First-principles data

PBE+D4 gives orthorhombic ordered Ga0.5Al0.5As0.25P0.75 [Fmm2, orthorhombic] (ε_[010] = -1%, uniaxial) a V/N of 20.6 Å³/atom.

Experiment gives unstrained IrGe (Pnma) a volume of 15.37 Å³/atom (diffraction). PBEsol predicts that orthorhombic IrGe [Pnma, orthorhombic] ((001) biaxial strain, ε = +1%) has a V/N of 15.6 Å³/atom.

PBEsol gives monoclinic MoNbTiSi6 [P2, monoclinic] a V/N of 13.8 Å³/atom.

Experimentally, SiC (R3m) has a volume of 10.37 Å³/atom (24-layer polytype, diffraction). PBEsol gives 24R-SiC a V/N of 10.3 Å³/atom.

PBE predicts that trigonal AlInYN3 [P3m1, trigonal] has a V/N of 12.1 Å³/atom.

rev-vdW-DF2 predicts that orthorhombic ordered WS1.5Te0.5 [Imm2, orthorhombic] (ε_[100] = -0.5%, uniaxial) has a V/N of 20.3 Å³/atom.

PET-OMat-S (machine-learned potential) predicts that orthorhombic MoNbGe2Si2 [F222, orthorhombic] has a V/N of 15.1 Å³/atom.

Experiment gives Sn (I41/amd) a volume of 27.05 Å³/atom (diffraction). r2SCAN predicts that Sn [P63/mmc] has a V/N of 35.3 Å³/atom.

revPBE predicts that monoclinic NiCoGeSi [P2_1/m, monoclinic] ((010) biaxial strain, ε = +2%) has a V/N of 13.1 Å³/atom.

PBEsol predicts that cubic ordered Mg0.75Zn0.25O [Pm-3m, cubic] has a V/N of 9.5 Å³/atom.

Experiment gives unstrained NiSi (Pnma) a volume of 12.09 Å³/atom (diffraction). PBE gives B20 NiSi [P213] (+3% uniaxial strain along [110]) a V/N of 11.6 Å³/atom.

PET-OMat-S (machine-learned potential) predicts that cubic Mo4TaSc [F-43m, cubic] has a V/N of 17.6 Å³/atom.

PBE+D3(BJ) gives monoclinic BiSbSeTe2 [C2/m, monoclinic] (C2/m atomic arrangement with 56% mixed pairs) a V/N of 30.6 Å³/atom.

PBE+D3(BJ) predicts that beta-InSe [P63/mmc] has a V/N of 29.2 Å³/atom.

In the lab, AlCuO2 (R-3m) shows a volume of 10.04 Å³/atom (diffraction). PBEsol gives delafossite AlCuO2 [R-3m, rhombohedral] a V/N of 9.9 Å³/atom.

PBE predicts that trigonal AlGa2NSb2 [P3m1, trigonal] has a V/N of 23.6 Å³/atom.

MACE-MPA-0 (machine-learned potential) gives hexagonal Sc2MgC2 [P-6m2, hexagonal] ((0001) biaxial strain, ε = +1%) a V/N of 15.3 Å³/atom.

As measured, unstrained Li (Fm-3m) has a volume of 21.35 Å³/atom (diffraction). MS2 predicts that fcc Li ((111) biaxial strain, ε = +2%) has a V/N of 20.6 Å³/atom.

rigid-ion Morse (force field) gives cubic ordered Ba0.5Ca0.5TiO3 [Fm-3m, cubic] ((111) biaxial strain, ε = -1.5%) a V/N of 11.9 Å³/atom.

In experiments on TiS2 (P-3m1), the volume is 18.96 Å³/atom (diffraction). vdW-DF-cx predicts that trigonal TiS2 [P-3m1, trigonal] has a V/N of 18.5 Å³/atom.

Experimentally, unstrained Na3Sb (P63/mmc) has a volume of 29.48 Å³/atom (diffraction). SevenNet-l3i5 (machine-learned potential) gives Na3As-type Na3Sb ((11-20) biaxial strain, ε = -2.4%) a V/N of 29.0 Å³/atom.

PET-MAD-S 1.6+D3(BJ) (machine-learned potential) predicts that monoclinic PtZrS4 [P2/m, monoclinic] has a V/N of 20.8 Å³/atom.

PBE predicts that tetragonal ordered Ba0.5Sr0.5NbO3 [P4/mmm, tetragonal] has a V/N of 13.7 Å³/atom.

When YPb3 (Pm-3m) is measured, the volume is 27.89 Å³/atom (diffraction). LDA predicts that YPb3 [Pm-3m] has a V/N of 26.4 Å³/atom.